DFT results

When InGaAlSb3 (space group P3m1) is calculated with PBE, the cell volume per atom is 32 Å3/atom.
When ScTaC2 (space group R-3m) (-0.8% biaxial strain in the (0001) plane) is calculated with PET-OMAD-S (machine-learned potential), the cell volume per atom is 11 Å3/atom.
When AgLiTa2O6 (space group R3) is calculated with SevenNet-l3i5 (machine-learned potential), the cell volume per atom is 12 Å3/atom.
When hexagonal MoSSe (space group P63mc) (+1.5% (0001) biaxial strain) is calculated with GFN1-xTB (tight binding) (remark: doubtful: it relaxed to a cell whose proportions differ from the given one's by over 8%), the cell volume per atom is 19 Å3/atom.
When monoclinic Pt2NiPdGe2Si2 (space group Pm) is calculated with MACE-MPA-0 (machine-learned potential), the cell volume per atom is 15 Å3/atom.
We ran vdW-DF2 on N-phase sodium niobium oxide (uniaxial strain ε = -0.75% along [0001]) and found that its cell volume per atom is 13 Å3/atom. In the lab, unstrained NaNbO3 (R3c) shows a volume of 11.93 Å³/atom (84 K, diffraction).
We ran r2SCAN on willemite-II trisilicon tetranitride (uniaxial strain ε = +1% along [111]) and found that its cell volume per atom is 10 Å3/atom. In experiments on unstrained Si3N4 (P63/m), the volume is 10.40 Å³/atom (295 K, diffraction).
When hexagonal Cs3AgO (space group P63/mmc) is calculated with MACE-MPA-0+D3(BJ) (machine-learned potential), the cell volume per atom is 38 Å3/atom.